With HSE, we obtain for Ga3AlNAs3 in P3m1 (remark: without LO-TO splitting) an ω_max(Γ) of 598 cm^-1.

With HSE, we obtain for TiRhNiCu in Pmmm (on the lattice of HfRhNiCu) (remark: without LO-TO splitting) an ω_max(Γ) of 218 cm^-1.

With GGA-PBEsol, we obtain for L12 Pt3V ([001] axis strained uniaxially by -3%) a magnetic moment of 0.3 μB/atom. Experiment gives unstrained Pt3V (Pm-3m) a saturation moment per atom of 0.025 μB (4.2 K, high-field magnetization to 150 kOe).

Calculations on CaZnBr2 in R-3m (on the lattice of CaHgBr2) with GGA-PBEsol (remark: without LO-TO splitting) yield an ω_max(Γ) of 233 cm^-1.

With rVV10, we obtain for SbBr3 in #2 a lowest ω_opt(Γ) (< 0 if imaginary) of 22.64 cm^-1.

Calculations on In3GaP4 in P-43m with BEEF-vdW yield a ΔEf of -0.3 eV per atom.

With WC, we obtain for wurtzite ZnSe in #186 an atomic volume of 22 Å3/atom. As measured, it has a volume of 22.39 Å³/atom (diffraction).

Calculations on YLa2Ag in #119 (at the lattice parameters of MgLa2Y) with HSE (remark: doubtful: the average over energy may be far from the value at the Fermi level itself, and can even change the other way) yield a D(E) averaged from about 0.2 eV below to about 0.2 eV above EF of 1.431 states/eV per atom.

Calculations on TaVC in Cm with HSE yield a computed band gap of 0.0 eV.

Calculations on Al3Rh in #59 with WC yield a computed band gap of 0.0 eV.

With GGA-PBEsol, we obtain for Sr2MnO3 in Immm (on the lattice of Sr2CuO3) a D(E) averaged from about 0.2 eV below to about 0.2 eV above EF of 0.186 states/eV per atom, a spin polarisation in the vicinity of the Fermi level of -23.63 % and a largest local spin magnetic moment μ_spin of 2.838 μ_B.

Calculations on ZnCoFeV in #216 with r²SCAN yield a computed band gap of 0.0 eV.

Calculations on Al2TeSe4 in #87 ([110] axis strained uniaxially by -1%) with PET-OMAD-S (machine-learned potential) yield an E_strain of 0.302 meV atom⁻¹ and a uniaxial tensile stress (negative in compression) of -0.397 GPa.

Calculations on InCuSr2O3S in #129 with GGA-PBEsol yield an atomic volume of 16 Å3/atom.

With DFT-LDA, we obtain for Ta2HfO4 in #141 (remark: doubtful: it includes the strain energy of another functional's geometry) a ΔEf of -2.6 eV per atom.

Calculations on AuCaO2 in #12 (at the lattice parameters of SrAuO2) with DSH yield a computed band gap of 3.0 eV.

Calculations on Sn3PtS8 in #166 with r²SCAN yield an atomic volume of 23 Å3/atom.

Calculations on Ti3RuCN in Imm2 with GGA-PBEsol yield a speed of sound (longitudinal, polycrystalline) of 7.197 km s⁻¹, a shear sound speed (polycrystalline) of 3.993 km s⁻¹ and a Debye temperature derived from elastic moduli of 574.8 K.

Calculations on Mn2CaP2 in #164 ([0001] axis strained uniaxially by -0.75%) with TPSS yield a magnetic moment of 0.8 μB/atom.

With HSE, we obtain for Al4NP2As in #115 (at the lattice parameters of Ga4NP2As) a computed band gap of 1.6 eV.

Calculations on AlSc2YN4 in #160 with CAM-B3LYP yield a computed Eg^dir of 5.814 eV.

Calculations on Al2Ag2MgBa in #164 with PET-MAD-S 1.6 (machine-learned potential) yield a bulk elastic modulus of 50 GPa.

With AK13, we obtain for Ba6HfO8 in Fm-3m a mean clamped-ion dielectric constant of 3.441, an orientationally averaged refractive index in the long-wavelength limit of 1.855 and a birefringence Δn (ne − no) of 0.000.

Calculations on MgCaSe2 in #12 with DFT-LDA yield a computed band gap of 2.0 eV.